NaVO2 [R-3m] / DFT (PBE) / maximum local magnetic moment 1.34 μB / saturation magnetisation μ_0M_s 0.00 T / magnitude of the spin polarisation P at the Fermi energy 0.0 % / energy gain of the FM state over the most stable alternative spin configuration -66 meV per magnetic atom; vs experimental value: NaVO2 (C2/m): ordered moment 0.98 μB (powder, for V)
Pa4VSeS4 [R3m, no. 160] / r2SCAN meta-GGA (remark: the magnetic order is undecided) / maximum local magnetic moment 2.24 μB / saturation magnetisation μ_0M_s 0.06 T / magnitude of the spin polarisation P at the Fermi energy 55 %
NbMn6Ge6 [P6/mmm] / r2SCAN meta-GGA (remark: the magnetic order is undecided) / maximum local magnetic moment 2.42 μB / saturation magnetisation μ_0M_s 0.00 T / magnitude of the spin polarisation P at the Fermi energy 0.0 % / energy gain of the FM state over the most stable alternative spin configuration -2 meV per magnetic atom
FeCoSi [Pnma, no. 62] / DFT (PBE) / maximum local magnetic moment 1.91 μB / saturation magnetisation μ_0M_s 0.84 T / magnitude of the spin polarisation P at the Fermi energy 47 % / energy gain of the FM state over the most stable alternative spin configuration 17 meV per magnetic atom
Fe(OH)F [Pnma] / r2SCAN meta-GGA / maximum local magnetic moment 3.40 μB / saturation magnetisation μ_0M_s 0.00 T / energy gain of the FM state over the most stable alternative spin configuration -12 meV per magnetic atom
NaMnSeS [Pmmn, no. 59] / r2SCAN meta-GGA / maximum local magnetic moment 3.67 μB / saturation magnetisation μ_0M_s 0.00 T / energy gain of the FM state over the most stable alternative spin configuration -77 meV per magnetic atom
TaCoIr [P63/mmc] / r2SCAN meta-GGA / maximum local magnetic moment 0.98 μB / saturation magnetisation μ_0M_s 0.00 T / magnitude of the spin polarisation P at the Fermi energy 0.0 % / energy gain of the FM state over the most stable alternative spin configuration -4.4 meV per magnetic atom
WBO4 [I4_1/amd, no. 141] / r2SCAN meta-GGA / maximum local magnetic moment 0.43 μB / saturation magnetisation μ_0M_s 0.00 T / energy gain of the FM state over the most stable alternative spin configuration -84 meV per magnetic atom
Ce2(CN2)3 [C2/m, no. 12] / r2SCAN+rVV10 / maximum local magnetic moment 0.94 μB
Na3Mn2O5 [P1] / r2SCAN+U / maximum local magnetic moment 3.31 μB / saturation magnetisation μ_0M_s 0.78 T / energy gain of the FM state over the most stable alternative spin configuration 0.9 meV per magnetic atom
CsNaCo4As4 [I4mm] / r2SCAN meta-GGA / maximum local magnetic moment 0.57 μB / saturation magnetisation μ_0M_s 0.00 T / magnitude of the spin polarisation P at the Fermi energy 0.0 % / energy gain of the FM state over the most stable alternative spin configuration -4 meV per magnetic atom
UIrGe [P-62m, no. 189] / r2SCAN meta-GGA (remark: the magnetic order is undecided) / maximum local magnetic moment 1.98 μB / saturation magnetisation μ_0M_s 0.00 T / magnitude of the spin polarisation P at the Fermi energy 0.0 % / energy gain of the FM state over the most stable alternative spin configuration -1.2 meV per magnetic atom; vs experimental value: UIrGe (TiNiSi type, Pnma): ordered moment 0.36 μB (single crystal, for U, 1.8 K, neutron diffraction)
Na3Co2O5 [P-1, no. 2] / r2SCAN+U / maximum local magnetic moment 0.77 μB / energy gain of the FM state over the most stable alternative spin configuration -1 meV per magnetic atom
LiMn2O4 [R-3m] / r2SCAN+U / maximum local magnetic moment 4.11 μB / saturation magnetisation μ_0M_s 0.33 T / magnitude of the spin polarisation P at the Fermi energy 4 % / energy gain of the FM state over the most stable alternative spin configuration -19 meV per magnetic atom
Ba3Ce4O9 [R3, no. 146] / r2SCAN meta-GGA / maximum local magnetic moment 0.93 μB / saturation magnetisation μ_0M_s 0.15 T / magnitude of the spin polarisation P at the Fermi energy 97 % / energy gain of the FM state over the most stable alternative spin configuration 3 meV per magnetic atom
TiCoAuAl [F-43m] / r2SCAN meta-GGA / maximum local magnetic moment 1.68 μB / saturation magnetisation μ_0M_s 0.00 T / magnitude of the spin polarisation P at the Fermi energy 0.0 % / energy gain of the FM state over the most stable alternative spin configuration -47 meV per magnetic atom
AgMoF8 [P31c] / r2SCAN+U / maximum local magnetic moment 0.36 μB / saturation magnetisation μ_0M_s 0.00 T / energy gain of the FM state over the most stable alternative spin configuration -28 meV per magnetic atom
Gd3CuSiS7 [P6_3, no. 173] / r2SCAN meta-GGA / maximum local magnetic moment 6.98 μB / saturation magnetisation μ_0M_s 0.00 T / energy gain of the FM state over the most stable alternative spin configuration -1 meV per magnetic atom
LiCr2VO7 [P1] / r2SCAN+U / maximum local magnetic moment 2.33 μB / saturation magnetisation μ_0M_s 0.37 T / energy gain of the FM state over the most stable alternative spin configuration 1.1 meV per magnetic atom
PuNi3-type ThFe3 / r2SCAN meta-GGA / maximum local magnetic moment 2.74 μB / saturation magnetisation μ_0M_s 1.16 T / magnitude of the spin polarisation P at the Fermi energy 45 %; vs experimental value: saturation moment per atom 1.03 μB (PuNi3 type, 0 K)
La2Co4Ge3Sb [Amm2, no. 38] / r2SCAN meta-GGA / maximum local magnetic moment 1.05 μB / saturation magnetisation μ_0M_s 0.25 T / magnitude of the spin polarisation P at the Fermi energy 16 % / energy gain of the FM state over the most stable alternative spin configuration 4.6 meV per magnetic atom
W2HI2Br3 [Ama2] / r2SCAN+U+rVV10 / maximum local magnetic moment 1.03 μB / saturation magnetisation μ_0M_s 0.00 T / energy gain of the FM state over the most stable alternative spin configuration -418 meV per magnetic atom
Cs5GdS4 [P-42c, no. 112] / DFT (PBE) / maximum local magnetic moment 6.90 μB / saturation magnetisation μ_0M_s 0.18 T / energy gain of the FM state over the most stable alternative spin configuration 0.0 meV per magnetic atom
NiCoFeO4 [Imma, no. 74] / r2SCAN+U / maximum local magnetic moment 3.94 μB / saturation magnetisation μ_0M_s 0.49 T / energy gain of the FM state over the most stable alternative spin configuration -224 meV per magnetic atom